Simulation summary

Crystal; Symmetry; measured; Method; Calculated electronic band gap at the HISS level [eV]; Offset of the lowest direct gap above the band gap calculated with HISS [eV]
triclinic CsTeOF5; #1; -; HISS; 6.04; 0.03
orthorhombic ZnBeS2; #33; -; HISS; 5.15; 0.06
tetragonal Ba2LuScH2O4; #139; -; HISS; 4.38; 0.43
orthorhombic carborundum; #36; SiC (4H, P63mc): band gap 3.23 eV (300 K); HISS; 3.85; 0.05
cubic Sr2As7I; #198; -; HISS; 2.41; 0.03
LiCaMg3N3; R3m; -; HISS; 4.09; 0.00
tetragonal MgZn4O5; #82; Mg0.2Zn0.8O (wurtzite, P63mc): band gap 3.58 eV (film, 300 K, UV-Vis transmittance and reflectance); HISS; 3.88; 0.00
rhombohedral Be3B2O3N2; #160; -; HISS; 8.39; 0.87
orthorhombic Lu2Zn6Th2O6S7; #38; -; HISS; 3.72; 0.00
monoclinic ZnBe4S5; #4; -; HISS; 5.27; 0.12
trigonal Na2Si2O3Se2; #150; -; HISS; 4.83; 0.01
rhombohedral gallium monosulfide; #166; GaS (3-layer polytype, R-3m): band gap 2.55 eV (film, room-temperature photoluminescence); HISS; 2.72; 0.36